Computed values

HSE03 gives Cs$_{4}$GaTaCl$_{12}$ in R$\bar{3}$m, no. 166 a calculated smallest direct gap of 2.125 eV.
PBE gives Be$_{3}$CdO$_{4}$ in Amm2, no. 38 (with the lattice vectors of Be$_{3}$CuO$_{4}$) a calculated band gap of 2.48 eV.
HSE06 gives beta-manganese(IV) oxide in P4$_{2}$/mnm, no. 136 (-1.2% isotropic strain within the (001) plane) (remark: doubtful: differences from other cells or methods may come from unequal k-meshes, smearings or other settings) a largest spin moment on one atom of 2.503 μB. In experiments on unstrained MnO2 (rutile, P42/mnm), the ordered moment is 2.34 μB (for Mn, neutron scattering).
PET-OMat-S (machine-learned potential) gives Ge$_{9}$SnSi$_{2}$ in Cm, no. 8 (+3% uniaxial strain parallel to [010]) an energy relative to the unstrained cell of 6.511 meV/atom and a uniaxial stress, positive in tension of 2.885 GPa.